DFT-r2SCAN predicts that WC-type MoN (P$\bar{6}$m2) has a D$_{calc}$ of 9.026 g cm⁻³, a mean nearest-neighbor separation of 2.182 Å, an a-axis lattice constant of 2.865 Å, a lattice parameter c of 2.845 Å and an average distance between Mo and its 6 nearest neighbours of 2.182 Å. Measurements on it find a = 2.87, c = 2.81 Å (Bh). Measurements on MoN (hexagonal) find a density of 9.18 g/cm³ (theoretical density).
r2SCAN+D3(BJ) gives In$_2$AlGaSe$_6$ (indium aluminum gallium selenide) (R3m) (superlattice period 1 + 1) a heat of formation of -0.7 eV per atom.
DFT-PBEsol predicts that Zr4Co4NiPd (Pmmn) (2 + 2 superlattice) has a volume of 15 A^3/atom.
r2SCAN+SOC predicts that HfCuGa intermetallic (P6$_3$/mmc) has a N(E) within ~0.4 eV of E$_F$ of 0.577 states/eV per atom.
DFT-PBEsol gives TiNbAl$_2$ intermetallic (P4/mmm) (superlattice period 2 + 2) a bulk modulus K of 136 GPa.
HSEsol gives SiGe (P21) (2 + 2 superlattice) a calculated band gap of 1.1 eV. In the lab, Si0.5Ge0.5 (alloy, amorphous) shows an optical gap of 1.43 eV (film, hydrogenated a-Si,Ge:H, about 50 at.% Ge, magnetron sputtered, Tauc plot).
MACE-MPA-0 (machine-learned potential) gives B2 C1 Ni2 Y1 (I4/mmm) a volume of 11 A^3/atom.
DFT-PBEsol predicts that Zr2SnPt (C2/m) (2 + 2 superlattice) has a D$_{calc}$ of 9.933 g cm⁻³, a mean nearest-neighbor separation of 2.751 Å, an a-axis lattice constant of 10.55 Å, a lattice parameter b of 3.709 Å, a lattice parameter c of 8.489 Å and a conventional-cell β of 92.75 degrees.
HSEsol gives Hg2 Mg4 S2 Se1 Te3 (Cm) a calculated band gap of 1.0 eV.
DFT-HSE06 predicts that BaLaCuSe$_3$ (barium lanthanum copper selenide) (P2$_1$/m) has a D$_{calc}$ of 5.426 g cm⁻³, a mean nearest-neighbor separation of 2.792 Å, an a-axis lattice constant of 9.097 Å, a lattice parameter b of 4.277 Å, a lattice parameter c of 9.294 Å and a conventional-cell β of 102.6 degrees.
optPBE-vdW gives InSnCu$_2$ intermetallic (P$\bar{6}$m2) (superlattice period 1 + 1) (remark: doubtful: it includes the strain energy of another functional's geometry) a heat of formation of 0.0 eV per atom.
SOGGA gives MnP-type PdSi (Pnma) a volume of 14 A^3/atom. Measurements on it find a volume of 14.65 Å³/atom (diffraction).
DFT-PBEsol gives Co2 Fe1 Mn2 Ni2 Pt1 (Amm2) (superlattice period 1 + 1) a volume of 11 A^3/atom.
PBEsol+SOC predicts that MgAuB$_4$ (magnesium gold boride) (P6/mmm) (superlattice period 1 + 1) has a N(E) within ~0.4 eV of E$_F$ of 0.286 states/eV per atom.
DFT-r2SCAN gives B4 Mo1 Nb1 Re1 V1 (Amm2) (superlattice period 2 + 2) an average distance between Re and its 7 nearest neighbours of 2.346 Å.
MS0 gives Ru3Co2Ni (P3m1) a magnetic moment per atom of 0.7 Bohr magnetons per atom.